{"formula": "Hf4SnS9Se", "sg": "No. 156", "xc": "TASK", "hole effective mass (harmonic mean over directions) [m0]": 0.364}
{"formula": "pyrite-type PbO2", "xc": "r2SCAN+SOC", "atomic volume [Å^3/atom]": 13, "measured": "PbO2 (P42/mnm): volume = 13.87 Å³/atom (diffraction)"}
{"formula": "SrCu2GeO4", "sg": "No. 121", "xc": "PBEsol+D3", "remark": "doubtful: it includes the strain energy of another functional's geometry", "formation enthalpy [eV per atom]": -1.5}
{"formula": "LiFeBr2I2", "sg": "No. 5", "xc": "HISS", "computed E_g [eV]": 2.9}
{"formula": "Na2Ta2Se3S", "sg": "No. 156", "case": "-2% biaxial strain in the (0001) plane", "xc": "GLLB-SC", "computed min. direct gap [eV]": 1.720}
{"formula": "V3NbHf2N6", "sg": "P3m1", "xc": "PBEsol+DMFT", "max. long-lived d moment (PM state) [Bohr magnetons]": 1.863, "largest instantaneous d-electron local moment [Bohr magnetons]": 2.387}
{"formula": "In3B2SbAs4", "sg": "No. 44", "case": "-3.6% uniaxial strain along [100]", "xc": "PET-OMAD-S (machine-learned potential)", "strain energy per atom [meV/atom]": 6.699, "axial stress under uniaxial loading (tensile positive) [GPa]": -2.512}
{"formula": "V2CrRh9", "sg": "No. 123", "xc": "MACE-MPA-0 (machine-learned potential)", "B_0 [GPa]": 259}
{"formula": "Sr4Al2C", "sg": "No. 141", "case": "on the lattice of Sr4In2C", "xc": "AM05", "average DOS within approximately ±0.4 eV of the Fermi level [states/eV per atom]": 0.913}
{"formula": "Ru2Cu7Al3", "sg": "I-4m2", "case": "+3% biaxial strain in the (001) plane", "xc": "PBEsol", "atomic volume [Å^3/atom]": 12}
{"formula": "PbHg4Se2Te3", "sg": "No. 12", "xc": "PBEsol", "atomic volume [Å^3/atom]": 26}
{"formula": "Y3Zn2In3", "sg": "P-62m", "xc": "SevenNet-l3i5 (machine-learned potential)", "atomic volume [Å^3/atom]": 24}